First-principles data

Crystal & Symmetry & Case & Theory & Remark & Static k value & observed \\
\hline
orthorhombic MgHf$_{2}$O$_{5}$ & No. 63 & - & PBEsol & - & 12.2 & - \\
hexagonal LiO & P63/mmc & +2% biaxial strain in the (11-20) plane, other dimensions held & PBEsol & - & 10.6 & - \\
rhombohedral NaIrTe$_{2}$ & No. 160 & - & PBEsol & doubtful & 21.3 & - \\
wurtzite gallium phosphide & No. 186 & +0.5% biaxial strain in the (11-20) plane & r2SCAN & - & 11.2 & unstrained GaP (F-43m): static permittivity 11.11 \\
SnCdHgZnS4 & Pm & - & PBEsol & - & 10.4 & - \\
Na4OI2 & I4/mmm & - & PBEsol & - & 7.8 & - \\
LiCaCoH6 & F-43m & -2% biaxial strain in the (110) plane & PBEsol & - & 10.9 & - \\
tetragonal BaAu$_{2}$O$_{4}$ & No. 88 & -1.2% uniaxial strain along [001] & PBEsol & - & 10.7 & - \\
tetragonal BaTiN2 & #122 & - & r2SCAN+D3(BJ)-ATM & - & 21.2 & - \\
rhombohedral AuGaS$_{2}$ & No. 166 & - & PBEsol & - & 14.2 & - \\
Zn2SiO4 & I-42d & at 3 GPa & r2SCAN & - & 9.3 & Zn2SiO4 (R-3) at ambient pressure: static permittivity 6.6 (polycrystal, millimetre-wave dielectric measurement) \\
rhombohedral CaZn$_{2}$WO$_{6}$ & No. 146 & - & r2SCAN+D3(BJ) & - & 19.6 & - \\
triclinic Cs$_{2}$Na$_{2}$HfSe$_{3}$S & No. 1 & - & r2SCAN & - & 7.2 & - \\
Cd2Be2S3Se & R3m & -1.5% uniaxial strain along [1-100] & PBEsol & - & 9.3 & - \\
rhombohedral CsK$_{2}$InCl$_{6}$ & No. 148 & - & PBEsol & - & 5.7 & - \\
orthorhombic Sn$_{2}$OFI & No. 67 & - & PBEsol & - & 66.3 & - \\
rhombohedral KIrS$_{2}$ & No. 166 & - & PBEsol & - & 11.1 & - \\
rhombohedral Na$_{2}$TaBiO$_{6}$ & No. 146 & +1.6% biaxial strain in the (10-10) plane, other dimensions held & r2SCAN & - & 46.9 & - \\
rhombohedral NaLuSb$_{2}$O$_{6}$ & No. 146 & on the lattice of NaLuBi2O6 & PBEsol & - & 20.7 & - \\
orthorhombic SrCaPb$_{2}$O$_{6}$ & No. 26 & on the lattice of SrCaTi2O6 & r2SCAN & - & 17.5 & - \\
tetragonal Na$_{2}$Mg$_{2}$PSb & No. 99 & - & PBEsol & doubtful & 18.7 & - \\
orthorhombic Cs$_{2}$Li$_{4}$AsSb & No. 25 & - & PBEsol & doubtful & 12.5 & - \\
hexagonal gallium(III) sulfide & - & +1% biaxial strain in the (11-20) plane & PBEsol & - & 10.3 & unstrained Ga2S3 (γ, F-43m): static permittivity 7.5 (298 K, infrared reflectivity) \\
monoclinic Zn$_{3}$BiI$_{3}$ & No. 6 & - & r2SCAN+D3(BJ)-ATM & doubtful & 10.2 & - \\
cubic beryllium oxide & No. 216 & -3% biaxial strain in the (001) plane & PBEsol & - & 6.7 & unstrained BeO (P63mc): static permittivity 6.7 (at 1 GHz) \\
tetragonal Rb$_{2}$CaCl$_{2}$I$_{2}$ & No. 139 & at 4.5 GPa & PBEsol & - & 6.2 & - \\
rhombohedral Cd$_{3}$Zn$_{2}$S$_{5}$ & No. 160 & - & PBEsol & doubtful & 9.8 & - \\
TiSi3C4 & R3m & - & PBEsol & - & 15.1 & - \\
rhombohedral Zn$_{2}$In$_{3}$GaO$_{8}$ & No. 166 & - & PBEsol & - & 12.1 & - \\
orthorhombic Mg$_{2}$Cd$_{2}$SSe$_{2}$Te & No. 38 & - & PBEsol & doubtful & 9.1 & - \\
α-quartz GeO2 & P3121 & -1.6% uniaxial strain along [1-100] & r2SCAN & - & 5.9 & unstrained GeO2 (P42/mnm): static permittivity 14.5 (single crystal, in the basal plane, infrared reflectance) \\
tetragonal HgCdC$_{4}$N$_{4}$S$_{4}$ & No. 82 & - & PBEsol & - & 5.8 & - \\